According to BLYP, wurtzite AlSb has a lowest ω_opt(Γ) (< 0 if imaginary) of 53.21 cm-1.

At the PBE level, tetragonal NaLaSn2O6 (P4/mmm) (at p = 9 GPa) shows a theoretical band gap Eg of 2.10 eV.

According to PBE, orthorhombic CoAg (Cmmm) has a net magnetic moment μ of 0.90 μB per atom.

According to SevenNet-l3i5 (machine-learned potential), monoclinic HfSn3O8 (C2/m) has a mean atomic volume of 12.7 Å3/atom.

At the PBE level, trigonal InGa2Al3N6 (P31m) (remark: without LO-TO splitting) shows a highest Γ-point phonon frequency of 681 cm-1.

At the PBEsol level, MnNi (Amm2) (remark: doubtful: the average over energy may be far from the value at the Fermi level itself, and can even change the other way) shows a DOS within ~0.4 eV of EF of 1.270 states/eV per atom.

According to HSE06, a two-dimensional crystal of SnGeBi4Te8 has an electron affinity (EA) of 4.16 eV.

At the r2SCAN level, ScGaN2 (R-3m) (remark: doubtful: it includes the strain energy of another functional's geometry) shows an enthalpy of formation of -1.18 eV per atom.

According to PBE, orthorhombic Ge2S3Te (Ima2) has a mean atomic volume of 21.8 Å3/atom.

At the PBE level, auricupride (AuCu3) shows a mean atomic volume of 13.5 Å3/atom. In the lab, it shows a volume of 13.08 Å³/atom (diffraction).

At the PBEsol level, wurtzite CdS (P63mc) shows a K0 of 62 GPa. Experimentally, it has a bulk modulus of 59 GPa (hexagonal, polycrystal, 293 K).

At the SCAN level, alpha-MnTe shows a maximum local spin moment of 4.155 Bohr magnetons. Experimentally, it has an ordered moment of 5 μB (NiAs type, for Mn).